First-principles data

orthorhombic BaSbF₅ in Pbcm, no. 57 was studied in r2SCAN+rVV10, where its calculated smallest direct band-gap energy Eg,dir equals 5.36 eV. double perovskite Ba₂YSbO₆ was studied in HSE06, where its calculated smallest direct band-gap energy Eg,dir equals 5.69 eV. orthorhombic HgGaON in Pca2₁, no. 29 was studied in HSE06, where its calculated smallest direct band-gap energy Eg,dir equals 1.90 eV, its mass density equals 8.94 g/cm³ and its E_compound − E_competing phases equals 498 meV atom⁻¹. rhombohedral calcium cyanamide in R3̄m, no. 166 was studied in HSE06, where its calculated smallest direct band-gap energy Eg,dir equals 5.64 eV. Within r2SCANh, TlTbZnTe3 in Cmcm (remark: 4f levels left out) is found to have a calculated smallest direct band-gap energy Eg,dir of 2.25 eV and a calculated band gap in the presence of spin-orbit coupling of 1.95 eV. Within HSE06, orthorhombic indium oxide in Pbcn, no. 60 is found to have a calculated smallest direct band-gap energy Eg,dir of 2.53 eV, a calculated band gap in the presence of spin-orbit coupling of 2.53 eV, a mass density of 7.52 g/cm³ and an E_compound − E_competing phases of 51 meV atom⁻¹. When In2O3 (Ia-3) is measured, the band gap is 2.7 eV (300 K, indirect). When In2O3 (cubic, Ia-3) is measured, the band gap is 2.8 eV (direct) and the density is 7.18 g/cm³ (298 K). Within HSE06, In2Se2S in P61 is found to have a calculated smallest direct band-gap energy Eg,dir of 2.20 eV. AlF3 in Pm-3m was studied in HSE06, where its calculated smallest direct band-gap energy Eg,dir equals 11.00 eV. In experiments on AlF3 (R-3c), the band gap is 11.0 eV (approximate value). orthorhombic Lu₂SeS₂ in Immm, no. 71 was studied in HSE06+D3, where its calculated smallest direct band-gap energy Eg,dir equals 3.16 eV, its mass density equals 6.62 g/cm³ and its E_compound − E_competing phases equals 31 meV atom⁻¹. Within HSE06, rock-salt barium telluride is found to have a calculated smallest direct band-gap energy Eg,dir of 2.75 eV. tetragonal ZnGa₂GeN₄ in I4̄2m, no. 121 was studied in r2SCAN, where its calculated smallest direct band-gap energy Eg,dir equals 2.09 eV. When ZnGa2GeN4 (alloy, P63mc) is measured, the band gap is 3.02 eV. Within HSE06, orthorhombic Na₂LiInP₂ in Ibam, no. 72 is found to have a calculated smallest direct band-gap energy Eg,dir of 1.81 eV, a calculated band gap in the presence of spin-orbit coupling of 1.80 eV, a mass density of 3.00 g/cm³ and an E_compound − E_competing phases of 27 meV atom⁻¹. Within r2SCAN+U, rhombohedral In₃VO₆ in R3̄, no. 148 is found to have a calculated smallest direct band-gap energy Eg,dir of 0.74 eV and a calculated band gap in the presence of spin-orbit coupling of 0.44 eV. Within HSE06, tetragonal CaHgSi₂P₄ in I4̄, no. 82 is found to have a calculated smallest direct band-gap energy Eg,dir of 1.16 eV and a calculated band gap in the presence of spin-orbit coupling of 1.16 eV. triclinic TeSe in P1, no. 1 was studied in HSE06, where its calculated smallest direct band-gap energy Eg,dir equals 1.09 eV and its calculated band gap in the presence of spin-orbit coupling equals 0.86 eV. Measurements on Se0.5Te0.5 (alloy, P3121) find an optical gap of 0.75 eV (approximate, nominal composition, optical absorption). Ba8AuBi5 in I-4 was studied in HSE06, where its calculated smallest direct band-gap energy Eg,dir equals 1.17 eV. Within HSE06, orthorhombic AgMg₂GaS₄ in Pmn2₁, no. 31 is found to have a calculated smallest direct band-gap energy Eg,dir of 3.46 eV. Within HSE06, hexagonal NaRhO₂ in P6₃/mmc, no. 194 is found to have a calculated smallest direct band-gap energy Eg,dir of 3.21 eV and a calculated band gap in the presence of spin-orbit coupling of 3.08 eV. When NaRhO2 (R-3m) is measured, the band gap is 1.8 eV (298 K, UV-vis diffuse reflectance). Within HSE06, MgAl2Te4 in I-4 is found to have a calculated smallest direct band-gap energy Eg,dir of 3.02 eV, a calculated band gap in the presence of spin-orbit coupling of 2.70 eV, a mass density of 4.26 g/cm³ and an E_compound − E_competing phases of -8 meV atom⁻¹. PbZrO4 in P2/c was studied in PBE0, where its calculated smallest direct band-gap energy Eg,dir equals 4.38 eV, its calculated band gap in the presence of spin-orbit coupling equals 4.23 eV, its mass density equals 7.73 g/cm³ and its E_compound − E_competing phases equals 34 meV atom⁻¹. Within HSE06, monoclinic calcium pyrotantalate in C2/m, no. 12 is found to have a calculated smallest direct band-gap energy Eg,dir of 6.43 eV. Within HSE06, tetragonal Ag₂CuTaTe₄ in P4̄2m, no. 111 is found to have a calculated smallest direct band-gap energy Eg,dir of 2.23 eV and a calculated band gap in the presence of spin-orbit coupling of 1.65 eV. Within HSE06, cadmium metagermanate ilmenite is found to have a calculated smallest direct band-gap energy Eg,dir of 3.38 eV and a calculated band gap in the presence of spin-orbit coupling of 3.22 eV. monoclinic Ag₂HgSiTe₃S in Cm, no. 8 was studied in HSE06, where its calculated smallest direct band-gap energy Eg,dir equals 1.12 eV.